First-principles data

[MACE-MPA-0 (machine-learned potential)] scheelite LaNbO₄, +0.8% biaxial strain in the (001) plane: cell volume per atom = 14.7 A^3/atom [experimental value: unstrained LaNbO4 (C2/c): volume 13.85 Å³/atom (diffraction)]